Computed values

B2FeNi (P21/m), -0.8% uniaxial strain along [001] by PBEsol → longest Fe bond length in the first coordination shell 2.136 Å, ⟨ε⊥⟩ 0.291 %
CoCu2Ni (Imm2) by revTPSS (remark: doubtful: it includes the strain energy of another functional's geometry) → formation energy 0.10 eV atom⁻¹
Hf2S6Ti, 2D sheet by HSEsol → calculated Eg 1.29 eV
SnZrO3 (P4mm) by PBE → hole effective mass mh* harmonically averaged over directions 0.545 m_e
KYPdO3 (Imm2) by PET-OMAD-S (machine-learned potential) → volume per atom 13.7 A^3/atom
ordered Si0.5Ge2.5N4 (Pm), -1.5% uniaxial strain along [010] by PBEsol → uniaxial stress (+ tensile, − compressive) -6.085 GPa
GdPd9Tl2 (R-3m) by PBE+U → formation energy -0.30 eV atom⁻¹
ReSTe (R3m), +2% biaxial strain in the (0001) plane by r2SCAN+rVV10 → DOS near EF (about ±0.2 eV) 0.874 states/eV per atom, avg. Fermi velocity vF 2.589 10⁵ m/s
Co2NiSi6 (I4/mmm), +2% uniaxial strain along [100], other dimensions held by MACE-MPA-0 (machine-learned potential) → E_strained − E_unstrained 4.686 meV/atom, uniaxial stress (+ tensile, − compressive) 5.537 GPa
AuBiBr4 (Cmmm) by PBE+D3(BJ) → formation energy -0.59 eV atom⁻¹
GaLiMo2O8 (P-1), -3.6% biaxial strain in the (010) plane, other dimensions held by PBEsol → frequency of the lowest Γ-point optical mode (negative values denote imaginary frequencies) 85.13 cm-1, orientationally averaged electronic relative permittivity εr,∞ 4.101, isotropically averaged refractive index n(λ → ∞) 2.025
HfTa (Cmmm) by LDA (VWN) → calculated Eg 0.00 eV
ordered Hf0.5Zr0.5WMo (Imm2), at 9 GPa by rev-vdW-DF2 → DOS near EF (about ±0.2 eV) 0.476 states/eV per atom
lanthanum gallate (Imma), +0.75% biaxial strain in the (010) plane by PET-MAD-S 1.6 (machine-learned potential) → volume per atom 11.9 A^3/atom [expt.: unstrained LaGaO3 (Pnma): volume 11.78 Å³/atom (diffraction)]
GaAlN2 (P3m1), -1.6% biaxial strain in the (11-20) plane by PBE → static relative permittivity 9.5
NaNbSe2 (P63/mmc), -1.2% biaxial strain in the (0001) plane by PBEsol → unit-cell edge length a 3.474 Å, unit cell dimension c 15.01 Å, density ρ 5.796 g/cc, average nearest-neighbor distance 2.674 Å, distance from niobium to the closest atom in its first coordination shell 2.597 Å, longest Nb bond length in the first coordination shell 2.597 Å [expt.: unstrained NaNbSe2 (P63/mmc): a = 3.476, c = 15.366 Å (diffraction)]